{"compound": "AgCdHgBSe4", "space_group": "I-4, No. 82", "system": "uniaxial strain ∥ [100]: +3%", "method": "HSE06 hybrid DFT", "c lattice constant [Å]": 11.38, "density ρ [g cm⁻³]": 6.423, "average nearest-neighbor distance [Å]": 2.302, "minimum first-shell coordination distance d_min of Cd [Å]": 2.655, "longest Cd–neighbour distance in the first coordination sphere [Å]": 2.657, "mean strain normal to the load axis [%]": -1.135}
{"compound": "Mg3Hg3Se4Te2", "space_group": "P3m1, No. 156", "method": "GGA-PBEsol", "remark": "doubtful", "c lattice constant [Å]": 21.30}
{"compound": "Hf3FeCu", "space_group": "Fmmm, No. 69", "method": "r2SCAN meta-GGA", "remark": "doubtful", "c lattice constant [Å]": 14.41}
{"compound": "Ce2PdIn8", "space_group": "P4/mmm, No. 123", "system": "uniaxial strain ∥ [100]: -1.5%", "method": "GGA-PBEsol", "c lattice constant [Å]": 12.09, "density ρ [g cm⁻³]": 8.385, "average nearest-neighbor distance [Å]": 3.007, "minimum first-shell coordination distance d_min of In [Å]": 2.745, "longest In–neighbour distance in the first coordination sphere [Å]": 3.283, "mean strain normal to the load axis [%]": 0.402, "measured": "unstrained Ce2PdIn8 (tetragonal Ho2CoGa8-type, P4/mmm): a = 4.695, c = 12.2 Å (X-ray powder diffraction)"}
{"compound": "carbon dioxide", "space_group": "P4_2/mnm, No. 136", "system": "under an applied pressure of 1 GPa", "method": "HSE06+D3", "c lattice constant [Å]": 4.694, "density ρ [g cm⁻³]": 1.777, "average nearest-neighbor distance [Å]": 1.161, "minimum first-shell coordination distance d_min of C [Å]": 1.161, "longest C–neighbour distance in the first coordination sphere [Å]": 1.161, "measured": "CO2 (solid, Pa-3) at ambient pressure: density 1.562 g/cm³ (194.65 K, dry ice)"}
{"compound": "Fe8S4TeSe3", "space_group": "I4mm, No. 107", "system": "uniaxial strain ∥ [100]: +1.2%", "method": "r2SCAN+D3(BJ)", "c lattice constant [Å]": 10.59, "density ρ [g cm⁻³]": 5.590, "average nearest-neighbor distance [Å]": 2.180, "minimum first-shell coordination distance d_min of Fe [Å]": 2.125, "longest Fe–neighbour distance in the first coordination sphere [Å]": 2.600, "mean strain normal to the load axis [%]": -0.459}
{"compound": "kesterite-type CZTSe", "system": "uniaxial strain ∥ [100]: -3%", "method": "r2SCAN meta-GGA", "c lattice constant [Å]": 11.52, "density ρ [g cm⁻³]": 5.670, "average nearest-neighbor distance [Å]": 2.435, "minimum first-shell coordination distance d_min of Zn [Å]": 2.458, "longest Zn–neighbour distance in the first coordination sphere [Å]": 2.460, "mean strain normal to the load axis [%]": 1.177, "measured": "Cu2ZnSnSe4 (tetragonal, I-4): a = 5.688, c = 11.347 Å (single crystal, grown by Bridgman method); unstrained Cu2ZnSnSe4 (I-4): density 5.67 g/cm³"}
{"compound": "Zr2MoGe2", "space_group": "P4/mbm", "system": "+3% biaxial strain in the (100) plane", "method": "r2SCAN meta-GGA", "c lattice constant [Å]": 3.943, "density ρ [g cm⁻³]": 7.615, "average nearest-neighbor distance [Å]": 2.652, "minimum first-shell coordination distance d_min of Ge [Å]": 2.569, "longest Ge–neighbour distance in the first coordination sphere [Å]": 2.895, "out-of-plane strain normal to (100) [%]": -2.463}
{"compound": "PtCo3Ni", "space_group": "R3m, No. 160", "system": "uniaxial strain ∥ [010]: +1.5%", "method": "GGA-PBEsol", "c lattice constant [Å]": 30.43, "density ρ [g cm⁻³]": 12.19, "average nearest-neighbor distance [Å]": 2.458, "minimum first-shell coordination distance d_min of Ni [Å]": 2.432, "longest Ni–neighbour distance in the first coordination sphere [Å]": 2.648, "mean strain normal to the load axis [%]": -0.421}
{"compound": "paramelaconite (Cu4O3)", "system": "uniaxial strain ∥ [100]: -0.75%", "method": "r2SCAN meta-GGA", "c lattice constant [Å]": 9.880, "density ρ [g cm⁻³]": 6.076, "average nearest-neighbor distance [Å]": 1.859, "minimum first-shell coordination distance d_min of Cu [Å]": 1.826, "longest Cu–neighbour distance in the first coordination sphere [Å]": 1.980, "mean strain normal to the load axis [%]": 0.186, "measured": "unstrained Cu4O3 (I41/amd): a = 5.837, c = 9.932 Å; unstrained Cu4O3 (paramelaconite, tetragonal, I41/amd): density 6.04 g/cm³"}
{"compound": "K4WO5", "space_group": "I4, No. 79", "system": "(110) biaxial strain, ε = +1%", "method": "HSE06 hybrid DFT", "c lattice constant [Å]": 5.633, "density ρ [g cm⁻³]": 3.826, "average nearest-neighbor distance [Å]": 2.159, "minimum first-shell coordination distance d_min of W [Å]": 1.793, "longest W–neighbour distance in the first coordination sphere [Å]": 1.905, "out-of-plane strain normal to (110) [%]": -1.108}
{"compound": "ordered In0.8Ga0.2N", "space_group": "I4/m, No. 87", "system": "uniaxial strain ∥ [100]: -0.8%", "method": "HSE06 hybrid DFT", "c lattice constant [Å]": 4.601, "density ρ [g cm⁻³]": 8.375, "average nearest-neighbor distance [Å]": 2.204, "minimum first-shell coordination distance d_min of N [Å]": 2.145, "longest N–neighbour distance in the first coordination sphere [Å]": 2.410, "mean strain normal to the load axis [%]": 0.246}
{"compound": "Ru2Al3", "space_group": "I4/mmm, No. 139", "system": "uniaxial strain ∥ [100]: -0.75%", "method": "r2SCAN meta-GGA", "c lattice constant [Å]": 14.29, "density ρ [g cm⁻³]": 6.983, "average nearest-neighbor distance [Å]": 2.536, "minimum first-shell coordination distance d_min of Ru [Å]": 2.508, "longest Ru–neighbour distance in the first coordination sphere [Å]": 3.084, "mean strain normal to the load axis [%]": 0.202}
{"compound": "magnesium boron nitride", "space_group": "P4/mmm, No. 123", "system": "(100) biaxial strain, ε = -0.75%", "method": "HSE06 hybrid DFT", "c lattice constant [Å]": 7.800, "density ρ [g cm⁻³]": 2.845, "average nearest-neighbor distance [Å]": 1.740, "minimum first-shell coordination distance d_min of Mg [Å]": 2.002, "longest Mg–neighbour distance in the first coordination sphere [Å]": 2.241, "out-of-plane strain normal to (100) [%]": 0.190, "measured": "Mg3BN3 (tetragonal, high-pressure phase): density 2.75 g/cm³"}
{"compound": "RuPt2AgCu4", "space_group": "R-3m, No. 166", "system": "(11-20) biaxial strain, ε = +0.5%", "method": "GGA-PBEsol", "c lattice constant [Å]": 20.69, "density ρ [g cm⁻³]": 13.34, "average nearest-neighbor distance [Å]": 2.559, "minimum first-shell coordination distance d_min of Pt [Å]": 2.540, "longest Pt–neighbour distance in the first coordination sphere [Å]": 3.022, "out-of-plane strain normal to (11-20) [%]": -0.429}
{"compound": "Sn4S2OSe3Te2", "space_group": "Pm", "system": "+2.4% biaxial strain in the (001) plane", "method": "r2SCAN+rVV10", "remark": "doubtful: two programs disagree under rev-vdW-DF2", "c lattice constant [Å]": 12.24}
{"compound": "TaMnGa", "space_group": "I4mm, No. 107", "method": "GGA-PBEsol", "remark": "doubtful", "c lattice constant [Å]": 8.851}
{"compound": "CrRh5", "space_group": "P4/mmm", "system": "-1.2% uniaxial strain along [100]", "method": "r2SCAN meta-GGA", "c lattice constant [Å]": 11.33, "density ρ [g cm⁻³]": 11.79, "average nearest-neighbor distance [Å]": 2.600, "minimum first-shell coordination distance d_min of Cr [Å]": 2.564, "longest Cr–neighbour distance in the first coordination sphere [Å]": 2.671, "mean strain normal to the load axis [%]": 0.292}
{"compound": "FeCo5Li2", "space_group": "I4/mmm, No. 139", "system": "uniaxial strain ∥ [100]: -2.4%", "method": "GGA-PBEsol", "c lattice constant [Å]": 11.19, "density ρ [g cm⁻³]": 7.046, "average nearest-neighbor distance [Å]": 2.379, "minimum first-shell coordination distance d_min of Fe [Å]": 2.367, "longest Fe–neighbour distance in the first coordination sphere [Å]": 2.395, "mean strain normal to the load axis [%]": 1.029}
{"compound": "La2Y3LuO9", "space_group": "P3m1, No. 156", "system": "(10-10) biaxial strain, ε = -0.8%", "method": "HSE06 hybrid DFT", "c lattice constant [Å]": 17.66, "density ρ [g cm⁻³]": 6.712, "average nearest-neighbor distance [Å]": 2.303, "minimum first-shell coordination distance d_min of O [Å]": 2.214, "longest O–neighbour distance in the first coordination sphere [Å]": 3.175, "out-of-plane strain normal to (10-10) [%]": 1.165}
{"compound": "PrTiGe", "space_group": "P4/nmm, No. 129", "system": "(100) biaxial strain, ε = +2.4%", "method": "GGA-PBEsol", "c lattice constant [Å]": 7.937, "density ρ [g cm⁻³]": 6.776, "average nearest-neighbor distance [Å]": 2.796, "minimum first-shell coordination distance d_min of Ti [Å]": 2.682, "longest Ti–neighbour distance in the first coordination sphere [Å]": 2.845, "out-of-plane strain normal to (100) [%]": -3.681, "measured": "unstrained PrTiGe (P4/nmm): a = 4.117, c = 7.872 Å (diffraction)"}
{"compound": "C28H22O2S4", "space_group": "P2_1/c, No. 14", "system": "under an applied pressure of 1 GPa", "method": "r2SCAN+D3(BJ)", "remark": "doubtful: two programs disagree under rVV10", "c lattice constant [Å]": 20.29, "volumetric strain [%]": -6.504, "measured": "C28H22O2S4 (P21/c): a = 10.771, b = 5.514, c = 20.877 Å (single crystal, 293 K, single-crystal X-ray diffraction, on the paper's own axes)"}
{"compound": "RuAl2", "space_group": "I4/mmm, No. 139", "system": "(100) biaxial strain, ε = +1.5%", "method": "r2SCAN meta-GGA", "c lattice constant [Å]": 8.565, "density ρ [g cm⁻³]": 6.139, "average nearest-neighbor distance [Å]": 2.595, "minimum first-shell coordination distance d_min of Ru [Å]": 2.595, "longest Ru–neighbour distance in the first coordination sphere [Å]": 3.168, "out-of-plane strain normal to (100) [%]": -0.990, "measured": "unstrained RuAl2 (Fddd): density 6.206 g/cm³ (X-ray)"}
{"compound": "AgTl5", "space_group": "P4/mmm, No. 123", "method": "GGA-PBEsol", "remark": "doubtful", "c lattice constant [Å]": 13.44}